DFT results

Pt3AuZn4 (P4/mmm), (110) surface, 6.0 Å film by hybrid DFT (HSE06) → calculated band gap 0.0 eV
VNi3RuSi3 (I212121) by PET-OMat-S (machine-learned potential) → average volume per atom 12 A^3/atom
ZrPdAg (I4mm), (100)-oriented surface, slab thickness = 8.7 Å by DFT (r2SCAN) → work function Φ 4.0 eV
ordered AgCNTe0.5S0.5 (Pmn21) by DFT (r2SCAN) → average distance from Te to the nearest atom 2.026 Å
Hf4S3Se5 (Pm), neutral Se vacancy (site 2 of 5), 24-atom cell by r²SCAN+D3(BJ) (remark: doubtful: the moment doesn't fit the electron count, so bands are partly filled on this k-mesh) → calculated largest energy gap near the Fermi level 0.322 eV, calculated energy gap between occupied and unoccupied states 0.000 eV
Pb3CdSSe3 (P4mm) by DFT (PBEsol) → average volume per atom 26 A^3/atom
β-tellurium(VI) oxide, In(Te), 1 out of 8 by DFT (r2SCAN) (remark: doubtful) → substitution energy E_sub 4.0 eV
Cr3GaN (R-3m), Cd(Ga), 1 out of 7 by PBEsol+DMFT → largest local d moment surviving at long times in the paramagnet 0.966 μB, maximum short-time (τ = 0) d-shell moment 2.246 μB
LaScP (I4/mmm), (100)-oriented surface, slab thickness = 6.3 Å by HISS+SOC → DOS within ~0.2 eV of EF 0.618 states/eV per atom
Sb4O5Cl2 (P21/c) by DSH → calculated largest energy gap near the Fermi level 4.291 eV, calculated energy gap between occupied and unoccupied states 4.291 eV; vs measured: band gap = 3.4 eV (powder, UV-vis absorption edge)
Nb5Mo4 (I4/mmm), (110)-oriented surface, slab thickness = 13.6 Å by DFT (PBEsol) → work function Φ 4.6 eV
SrRh2SiGe (I4mm), V(Ge)[0], 25-atom supercell, referenced to the pure elements by PET-MAD-S 1.6 (machine-learned potential) → formation enthalpy 2.6 eV
Cu2ZrS3, As substituting for S (next to 2 Cu and 2 Zr) in a sheet, 1 in 18 by DFT (r2SCAN) (remark: doubtful) → work function Φ 5.7 eV
Zr3IrN (Cmcm), Sn(Zr) (15-fold site), 1 out of 18 by HSE03 → DOS within ~0.4 eV of EF 0.465 states/eV per atom
ordered Mg0.5Zn0.5Te (Pna21), (010)-oriented surface, slab thickness = 17.7 Å by DFT (PBEsol) → surface energy γ 0.3 J/m²
TiCuAl6 (Cmmm), V(Ti)[0], calculated in a cell of 32 atoms by BEEF-vdW → DOS within ~0.4 eV of EF 0.407 states/eV per atom
2H-WS2 (P63/mmc), sheet, 2 layers by HSE06@PBE → calculated band gap 2.0 eV; vs measured: WS2 (monolayer, P63/mmc): band gap = 2.5 eV (monolayer, film, scanning tunnelling spectroscopy)
Bi4Sb2Se3Te6 (P3m1), P substituting for Se (site 3 of 3), 1 in 9 by rVV10 → calculated energy gap between occupied and unoccupied states 0.000 eV
Co3Zn (P-6m2), (11-20)-oriented surface, slab thickness = 7.5 Å by hybrid DFT (HSE06) (remark: doubtful: it includes the strain energy of another functional's geometry) → surface energy γ 1.3 J/m²
Cu11Al (P-62m) by DFT (PBEsol) → bulk modulus B 162 GPa
Pt3Pd5 (R-3m), Ni(Pd) (site 3 of 3), 1 out of 20 by MS0 (remark: doubtful: the cells may be in different spin or electronic states, so their differences needn't come from the stated change) → DOS within ~0.4 eV of EF 1.352 states/eV per atom
TlBr2I (P63/mmc), S(I), 1 out of 8 by DFT (LDA) → net magnetic moment of the simulation cell (spin only) 1 μB, maximum site-projected spin moment 0.484 μB
Rh5Ge2Si (Pbam) by DFT (PBEsol) → DOS within ~0.4 eV of EF 0.520 states/eV per atom
Ba3MgAg2 (P4/mmm), (110)-oriented surface, slab thickness = 5.7 Å by HISS → work function Φ 2.2 eV
YBiSe (P4/nmm), (100)-oriented surface, slab thickness = 8.4 Å by DFT (PBEsol) → electron affinity (EA) 4.2 eV
Sn2Te5 (C2/m) by HISS → calculated smallest direct gap 1.308 eV, mh* (harmonic average over directions) 0.182 mₑ
In2GeTe (I-42d) by hybrid DFT (HSE06) → calculated band gap 0.4 eV
Y4Ge7 (P21) by hybrid DFT (HSE06) → calculated energy gap between occupied and unoccupied states 0.000 eV
Au3Sn4 (C2/m), (100)-oriented surface, slab thickness = 11.3 Å by hybrid DFT (HSE06) → work function Φ 4.3 eV
MgNbCo2 (Fm-3m), (110)-oriented surface, slab thickness = 10.6 Å by DFT (PBEsol) → DOS within ~0.2 eV of EF 0.760 states/eV per atom, maximum site-projected spin moment 0.000 μB
LiCaBi (Pnma), (100) surface, 11.5 Å film by DFT (r2SCAN) → electron affinity (EA) 2.7 eV
ordered In0.5Ga0.5N (Cm), As(N) (site 8 of 8), 1 out of 16 by MACE-MPA-0 (machine-learned potential) → substitution energy E_sub 1.8 eV